Calculated properties

When BeSiAsP in #9 is calculated with DFT-HSE06, the average volume per atom is 17.7 Å³ per atom.
We ran DFT-r2SCAN on AuCdSb in #216 and found that its average volume per atom is 24.0 Å³ per atom.
When Nd2Ho2Ir3 in #166 is calculated with DFT-r2SCAN, the average volume per atom is 23.2 Å³ per atom.
When HfTiO4 in #13 is calculated with r2SCAN+U, the average volume per atom is 11.1 Å³ per atom.
When TaNi9Sb2 in #123 is calculated with DFT-r2SCAN, the average volume per atom is 12.4 Å³ per atom.
We ran DFT-r2SCAN on Mn3Zn11 in #65 and found that its average volume per atom is 13.9 Å³ per atom.
We ran r2SCAN+rVV10 on CdCN2 in R-3m and found that its average volume per atom is 13.0 Å³ per atom. In the lab, it shows a volume of 13.10 Å³/atom (diffraction).
When BaYCuTe3 in Cmcm is calculated with r2SCAN+rVV10, the average volume per atom is 31.0 Å³ per atom. Measurements on it find a volume of 30.44 Å³/atom (diffraction).
We ran DFT-r2SCAN on Na2AgP in Cmcm and found that its average volume per atom is 21.5 Å³ per atom.
We ran DFT-PBEsol on SmCo2Ge2 in #139 and found that its average volume per atom is 15.7 Å³ per atom.
We ran DFT-r2SCAN on wurtzite-stannite Li2CdGeS4 and found that its average volume per atom is 21.3 Å³ per atom. Experimentally, it has a volume of 21.10 Å³/atom (296 K, diffraction).
We ran DFT-r2SCAN on Ta2Cu in #140 and found that its average volume per atom is 15.8 Å³ per atom.
We ran r2SCAN+U on CaTi2O4 in #63 and found that its average volume per atom is 11.1 Å³ per atom. Measurements on CaTi2O4 (Cmcm) find a volume of 10.87 Å³/atom (diffraction).
When YTiPd in P4/nmm is calculated with DFT-r2SCAN, the average volume per atom is 21.8 Å³ per atom.
When Zn3InO4 in #121 is calculated with DFT-r2SCAN, the average volume per atom is 13.1 Å³ per atom.
We ran r2SCAN+rVV10 on Hg3TeS2 in #9 and found that its average volume per atom is 28.4 Å³ per atom.